Ni4AuCuSn2 [R-3m], +4.5% biaxial strain in the (0001) plane | PBEsol | a 4.427 Å | length of lattice vector c 20.33 Å | ρ 10.58 g cm⁻³ | mean nearest-neighbour distance 2.495 Å | shortest Cu–neighbor distance in the first coordination shell 2.476 Å | longest Cu–neighbour distance in the first coordination sphere 2.678 Å
brookite O2Ti, +0.8% (010) biaxial strain | PBE | a 5.207 Å | b-axis lattice constant 9.171 Å | length of lattice vector c 5.540 Å | ρ 4.011 g cm⁻³ | mean nearest-neighbour distance 1.884 Å | shortest O–neighbor distance in the first coordination shell 1.861 Å [experimental value: O2Ti (oP24, Pbca): a = 9.19 Å (on the paper's own axes); unstrained O2Ti (brookite, Pbca): density = 4.14 g/cm³]
ordered In0.5Ga0.5Te [No. 23], -1% (010) biaxial strain | PBEsol | a 6.776 Å | b-axis lattice constant 8.200 Å | length of lattice vector c 8.116 Å | ρ 6.478 g cm⁻³ | mean nearest-neighbour distance 2.859 Å | shortest Te–neighbor distance in the first coordination shell 2.665 Å
C2Hf4N3Ti [No. 160], -1.5% [0001] uniaxial strain | r2SCAN | a 3.220 Å | length of lattice vector c 38.35 Å | ρ 11.98 g cm⁻³ | mean nearest-neighbour distance 2.235 Å | shortest Ti–neighbor distance in the first coordination shell 2.186 Å | longest Ti–neighbour distance in the first coordination sphere 2.210 Å
gray selenium (Se) | PBE+D3(BJ) | a 4.041 Å | length of lattice vector c 5.135 Å | ρ 5.417 g cm⁻³ | mean nearest-neighbour distance 2.445 Å | closest interatomic contact involving selenium 2.445 Å [experimental value: a = 4.366, c = 4.959 Å (hexagonal, 298 K), density = 4.8 g/cm³ (hexagonal-rhombohedral, gray)]
L10 FeNi, +1% (001) biaxial strain | PBE | a 2.543 Å | length of lattice vector c 3.549 Å | ρ 8.288 g cm⁻³ | mean nearest-neighbour distance 2.526 Å | shortest Ni–neighbor distance in the first coordination shell 2.526 Å | longest Ni–neighbour distance in the first coordination sphere 2.543 Å [experimental value: unstrained FeNi (tetrataenite, P4/mmm): density = 8.275 g/cm³ (calculated from cell); unstrained FeNi (tetrataenite, tetraauricupride type, P4/mmm): a = 2.533, c = 3.582 Å (primitive tetragonal cell, Z=1)]
Sr2HfTiO6 [P4/mmm], +0.5% uniaxial strain along [110] | PBEsol | a 5.665 Å | length of lattice vector c 4.029 Å | ρ 6.390 g cm⁻³ | mean nearest-neighbour distance 2.143 Å | shortest Hf–neighbor distance in the first coordination shell 2.014 Å | longest Hf–neighbour distance in the first coordination sphere 2.065 Å
AgGeMnO4 [No. 180] | PBE+U | a 6.345 Å | length of lattice vector c 8.087 Å
A15 Mo3Ga [Pm-3n] | PBE | a 4.964 Å | ρ 9.706 g cm⁻³ | mean nearest-neighbour distance 2.555 Å | shortest Ga–neighbor distance in the first coordination shell 2.775 Å | longest Ga–neighbour distance in the first coordination sphere 2.775 Å [experimental value: a = 4.938 Å (2 K, diffraction)]
Ba2FeO6Ta [No. 123], -4.5% [110] uniaxial strain | r2SCAN (remark: not the ground state) | a 3.958 Å | length of lattice vector c 8.479 Å | ρ 7.606 g cm⁻³ | mean nearest-neighbour distance 2.131 Å | shortest Ta–neighbor distance in the first coordination shell 1.978 Å | longest Ta–neighbour distance in the first coordination sphere 1.979 Å
BaO6PbZr2 [No. 38], -2.4% (001) biaxial strain | PBEsol | a 4.058 Å | b-axis lattice constant 8.156 Å | length of lattice vector c 8.598 Å | ρ 7.269 g cm⁻³ | mean nearest-neighbour distance 2.144 Å | shortest O–neighbor distance in the first coordination shell 1.995 Å
Ti4GeSi7 [C2], +1% uniaxial strain along [001] | r2SCAN | a 8.541 Å | b-axis lattice constant 8.280 Å | length of lattice vector c 4.858 Å | ρ 4.454 g cm⁻³ | mean nearest-neighbour distance 2.533 Å | shortest Si–neighbor distance in the first coordination shell 2.500 Å
GeNi3PtSi3 [No. 6] | PBE | a 5.340 Å | b-axis lattice constant 3.455 Å | length of lattice vector c 5.833 Å | ρ 8.149 g cm⁻³ | mean nearest-neighbour distance 2.343 Å | conventional unit cell angle β 90.31 deg
Mg6S7Zn [No. 166], +0.75% [0001] uniaxial strain | PBE | a 3.677 Å | length of lattice vector c 63.55 Å | ρ 2.916 g cm⁻³ | mean nearest-neighbour distance 2.603 Å | shortest Mg–neighbor distance in the first coordination shell 2.611 Å | longest Mg–neighbour distance in the first coordination sphere 2.620 Å
O2Si [No. 70] | PBEsol | a 4.738 Å | b-axis lattice constant 9.484 Å | length of lattice vector c 14.80 Å | ρ 2.400 g cm⁻³ | mean nearest-neighbour distance 1.616 Å | shortest O–neighbor distance in the first coordination shell 1.611 Å [experimental value: O2Si (α tridymite, C2/c): density = 2.27 g/cm³]
NbO4V [No. 65], +1.5% (001) biaxial strain | PBEsol (remark: not the ground state) | a 6.649 Å | b-axis lattice constant 6.736 Å | length of lattice vector c 2.917 Å | ρ 5.284 g cm⁻³ | mean nearest-neighbour distance 1.975 Å | shortest O–neighbor distance in the first coordination shell 1.958 Å
Cu2NiZn [No. 123], +1.6% (001) biaxial strain | PBEsol | a 3.598 Å | length of lattice vector c 3.575 Å | ρ 9.012 g cm⁻³ | mean nearest-neighbour distance 2.536 Å | shortest Ni–neighbor distance in the first coordination shell 2.536 Å | longest Ni–neighbour distance in the first coordination sphere 2.544 Å [experimental value: unstrained Cu2NiZn (P4/mmm): a = 3.635, c = 3.635 Å (diffraction)]
InLuV [No. 42], -1.5% (010) biaxial strain | PBEsol | a 4.742 Å | b-axis lattice constant 4.874 Å | length of lattice vector c 10.47 Å | ρ 9.353 g cm⁻³ | mean nearest-neighbour distance 2.851 Å | shortest Lu–neighbor distance in the first coordination shell 2.917 Å
Sn2SiC [R3m], at 6 GPa | r²SCAN+rVV10 | a 3.537 Å | length of lattice vector c 20.48 Å | ρ 6.232 g cm⁻³ | mean nearest-neighbour distance 2.112 Å | shortest Si–neighbor distance in the first coordination shell 1.799 Å | longest Si–neighbour distance in the first coordination sphere 1.799 Å
C5Ta3W2 [No. 166] | r2SCAN | a 3.131 Å | length of lattice vector c 38.37 Å | ρ 14.85 g cm⁻³ | mean nearest-neighbour distance 2.202 Å | shortest Ta–neighbor distance in the first coordination shell 2.220 Å | longest Ta–neighbour distance in the first coordination sphere 2.231 Å
BrClPd [No. 9] | rev-vdW-DF2 | a 12.37 Å | b-axis lattice constant 3.856 Å | length of lattice vector c 6.463 Å | ρ 4.885 g cm⁻³ | mean nearest-neighbour distance 2.373 Å | conventional unit cell angle β 101.9 deg
thortveitite-type Mn2O7P2 [No. 12], +1% (100) biaxial strain | LDA | a 6.515 Å | b-axis lattice constant 8.528 Å | length of lattice vector c 4.559 Å | ρ 3.822 g cm⁻³ | mean nearest-neighbour distance 1.640 Å | shortest Mn–neighbor distance in the first coordination shell 2.091 Å [experimental value: Mn2O7P2 (C2/m): a = 6.62, b = 8.578, c = 4.538 Å (powder, 296 K, X-ray diffraction, on the paper's own axes); unstrained Mn2O7P2 (C2/m): density = 3.707 g/cm³]
ordered AlP0.75As0.25 [No. 160] | PBE | a 3.932 Å | length of lattice vector c 38.53 Å | ρ 2.663 g cm⁻³ | mean nearest-neighbour distance 2.393 Å | shortest P–neighbor distance in the first coordination shell 2.383 Å | longest P–neighbour distance in the first coordination sphere 2.399 Å
C2TaW3 [No. 194], at 4 gigapascals | PBEsol | a 2.990 Å | length of lattice vector c 19.48 Å | ρ 16.65 g cm⁻³ | mean nearest-neighbour distance 2.245 Å | shortest C–neighbor distance in the first coordination shell 2.089 Å | longest C–neighbour distance in the first coordination sphere 2.166 Å